Simulation summary

Calculations on trigonal Ge$_3$TeSe$_2$ (space group P3m1) with HSE06 yield a calculated least direct gap of 0.80 eV and a calculated band gap with spin-orbit coupling of 0.69 eV. Calculations on orthorhombic NaGe$_3$P$_3$ (space group Pmc2$_1$) with HSE06 yield a calculated least direct gap of 2.07 eV and a calculated band gap with spin-orbit coupling of 1.80 eV. In the lab, it shows an optical gap of 2.06 eV (at an unstated temperature, by diffuse reflectance). With HSE06, we obtain for AgGa5S8 (space group P-42m) a calculated least direct gap of 2.58 eV, a calculated band gap with spin-orbit coupling of 2.32 eV, a density of 3.82 g/cm³ and an energy above competing phases of 5 meV/atom. Calculations on monoclinic sodium dihydrogen phosphide (space group C2/c) with HSE06 yield a calculated least direct gap of 3.26 eV. With HSE06, we obtain for HgBeS2 (space group I-42d) a calculated least direct gap of 2.53 eV. Calculations on orthorhombic cadmium orthovanadate (space group Pmc2$_1$) with HSE06 yield a calculated least direct gap of 4.40 eV and a calculated band gap with spin-orbit coupling of 4.27 eV. With HSE06+D3, we obtain for rhombohedral ZnAlAsSe (space group R3m) a calculated least direct gap of 2.56 eV, a calculated band gap with spin-orbit coupling of 2.45 eV, a density of 4.62 g/cm³ and an energy above competing phases of 4 meV/atom. With HSE06, we obtain for CuAl3P2Se2 (space group P-4m2) a calculated least direct gap of 1.90 eV and a calculated band gap with spin-orbit coupling of 1.86 eV. Calculations on cubic IrAsSe (space group P2$_1$3) with HSE06 yield a calculated least direct gap of 2.53 eV and a calculated band gap with spin-orbit coupling of 2.08 eV. With HSE06, we obtain for Gd3TaO7 (space group Cmcm) a calculated least direct gap of 4.90 eV and a calculated band gap with spin-orbit coupling of 4.80 eV. With HSE06, we obtain for trigonal Ca$_4$Bi$_2$O$_9$ (space group P$\bar{3}$c1) a calculated least direct gap of 3.39 eV, a calculated band gap with spin-orbit coupling of 3.34 eV, a density of 5.56 g/cm³ and an energy above competing phases of -34 meV/atom. Calculations on triclinic Sr$_6$BeSi$_6$O$_{18}$ (space group P1) with r2SCAN yield a calculated least direct gap of 3.46 eV. Calculations on orthorhombic CsAuTe (space group Pmma) with HSE06 yield a calculated least direct gap of 1.80 eV and a calculated band gap with spin-orbit coupling of 1.70 eV. With r2SCAN+rVV10, we obtain for tetragonal CdBeS$_2$ (space group I$\bar{4}$2d) a calculated least direct gap of 2.95 eV. With HSE06, we obtain for orthorhombic Ba$_4$P$_2$O (space group Cmce) a calculated least direct gap of 1.59 eV. With HSE06, we obtain for monoclinic NaCu(CO$_3$)(SO$_4$) (space group P2$_1$) a calculated least direct gap of 2.40 eV.